[r²SCAN] luzonite AsCu₃S₄: bulk modulus = 82 GPa
[r²SCAN] O₆PbTeV (P-31c, no. 163): bulk modulus = 105 GPa
[r²SCAN] AgY (Pm-3m, no. 221): bulk modulus = 73 GPa; vs measured: bulk modulus 70.1 GPa (single crystal, from measured single-crystal elastic constants)
[r²SCAN] PtTiZn₂ (F-43m, no. 216): bulk modulus = 162 GPa
[r²SCAN] O₁₂OsSc₆ (R-3, no. 148): bulk modulus = 178 GPa
[r²SCAN] tetragonal zircon bismuth vanadate: bulk modulus = 125 GPa; vs measured: BiVO4 (C2/c): bulk modulus 150 GPa
[r²SCAN] Hf₂N₄Ta (Fd-3m, no. 227): bulk modulus = 249 GPa
[r2SCAN+rVV10] L12 Pt3In (Pm-3m): bulk modulus = 231 GPa
[r2SCAN+rVV10] InLa₂Rh₂ (P4/mbm, no. 127): bulk modulus = 90 GPa
[r²SCAN] LuBi2O4Br (P4/mmm): bulk modulus = 77 GPa
[r²SCAN] CuTi₃ (P4/mmm, no. 123): bulk modulus = 126 GPa
[r²SCAN] GeMg₂Pt₅ (Cmmm, no. 65): bulk modulus = 189 GPa
[r²SCAN] LaNi₁₀Y (Pmmm, no. 47): bulk modulus = 155 GPa
[r²SCAN] SiBr3F (Pnma): bulk modulus = 4 GPa
[r²SCAN] Ba4Ca3 (I4/mmm): bulk modulus = 12 GPa
[r²SCAN] Zr2Pt (I4/mcm): bulk modulus = 148 GPa
[GGA-PBEsol] CoGaY (Pnma, no. 62): bulk modulus = 107 GPa
[r2SCAN+rVV10] Cd₁₆CrMg₈Se₃₂Zn₇ (C2, no. 5): bulk modulus = 55 GPa
[r²SCAN] La3Co2Ga3 (Cmcm): bulk modulus = 54 GPa
[r²SCAN] Co₃Fe₅ (Im-3m, no. 229): bulk modulus = 207 GPa
[r2SCAN+U] ZnV3O8 (Iba2): bulk modulus = 121 GPa
[r²SCAN] CoNi₇ (Fm-3m, no. 225): bulk modulus = 217 GPa
[r2SCAN+rVV10] Al₂Mg₃Se₆ (R3, no. 146): bulk modulus = 37 GPa
[r2SCAN+rVV10] Nd₄Sb₃ (I-43d, no. 220): bulk modulus = 67 GPa
[r2SCAN+rVV10] HfCd7Sn8Sb8As8 (P1): bulk modulus = 49 GPa
[r2SCAN+rVV10] chalcopyrite copper aluminum diselenide (I-42d, no. 122): bulk modulus = 75 GPa; vs measured: bulk modulus 84 GPa (chalcopyrite)
[r2SCAN+rVV10] IrNb₉Se₂₀ (P-1, no. 2): bulk modulus = 42 GPa
[r²SCAN] GaO₆TeY (P-31c, no. 163): bulk modulus = 161 GPa
[r²SCAN] Pd₃Pt₄Ta (I4/mmm, no. 139): bulk modulus = 234 GPa
[r²SCAN] AgLaPb (P6₃mc, no. 186): bulk modulus = 63 GPa
[r²SCAN] NiRuS4 (P21/c): bulk modulus = 130 GPa
[r²SCAN] ThPdSi (I41md): bulk modulus = 131 GPa